Formula, Symmetry, Case, Method, Remark, Result, experimental value
SnSi5N8, "Pm, No. 6", "O at the N position (O_N) (site 6 of 8), 1 out of 16", B3LYP, "doubtful: the run may have ended in a false, metastable or unconverged electronic or spin state", computed width of the largest electronic gap close to EF 2.000 eV; computed occupied-unoccupied gap 0.000 eV; total spin magnetic moment of the cell 0.500 μB; largest single-site spin moment (m_max) 0.096 μB, -
Zn3CdCl8, "R-3m, No. 166", -, HSE06@PBE, -, computed width of the largest electronic gap close to EF 5.350 eV; computed occupied-unoccupied gap 5.350 eV, -
Na2PdC2, "P-3m1, No. 164", "at a (0001) biaxial strain of -2%, indices referred to the ordered structure's axes", PBE, -, computed width of the largest electronic gap close to EF 0.658 eV; computed occupied-unoccupied gap 0.658 eV, "unstrained Na2PdC2 (P-3m1): smallest direct gap = 2.09 eV (powder, diffuse reflectance)"
In3Ga4AlP8, "Pm, No. 6", "neutral Ga antisite on the In site (Ga_In) (site 2 of 3), 32-atom host supercell", r2SCAN, -, computed width of the largest electronic gap close to EF 1.442 eV; computed occupied-unoccupied gap 1.442 eV, -
GeSSe, P3m1, "Sb substituting for Ge, 1 in 9", MS2, -, computed width of the largest electronic gap close to EF 0.301 eV; computed occupied-unoccupied gap 0.000 eV, -
wurtzite ZnTe, "P6_3mc, No. 186", "neutral Zn antisite on the Te site (Zn_Te), 36-atom host supercell", PBEsol, -, computed width of the largest electronic gap close to EF 0.540 eV; computed occupied-unoccupied gap 0.000 eV, "ZnTe (P63mc): band gap = 2.3 eV (nanostructure, micro-photoluminescence of single nanowires at room temperature)"
Sn3ZnO4, "Pmm2, No. 25", -, HSEsol, -, computed width of the largest electronic gap close to EF 1.046 eV; computed occupied-unoccupied gap 1.046 eV, -
MgZn3Te4, "P-43m, No. 215", "Ga at the Zn position (Ga_Zn), x_Ga = 8.33%", PBE+D3(BJ), -, computed width of the largest electronic gap close to EF 1.068 eV; computed occupied-unoccupied gap 0.000 eV, "undoped MgZn3Te4 (alloy, F-43m): band gap = 2.4 eV (UV-vis-NIR transmittance)"
CdZnSSe, "Cm, No. 8", "neutral Zn self-interstitial (Zn_i), 36-atom host supercell", HSE06@PBE, doubtful, computed width of the largest electronic gap close to EF 0.726 eV, "Cd0.5Zn0.5S0.5Se0.5 (wurtzite, P63mc): band gap = 2.45 eV (film, 300 K, optical transmission)"
Pb6SeTe5, "P-3m1, No. 164", -, HSE06, -, computed width of the largest electronic gap close to EF 1.133 eV; computed occupied-unoccupied gap 1.133 eV, -
SiO2, C2, -, HSE06@PBE, -, computed width of the largest electronic gap close to EF 7.473 eV; computed occupied-unoccupied gap 7.473 eV, SiO2 (phase not stated): band gap = 9.0 eV (indirect)
HAlO2, Cmc21, "neutral Al vacancy, 32-atom cell", HSEsol, -, computed width of the largest electronic gap close to EF 5.469 eV; computed occupied-unoccupied gap 0.000 eV; total spin magnetic moment of the cell 3 μB; largest single-site spin moment (m_max) 0.551 μB, -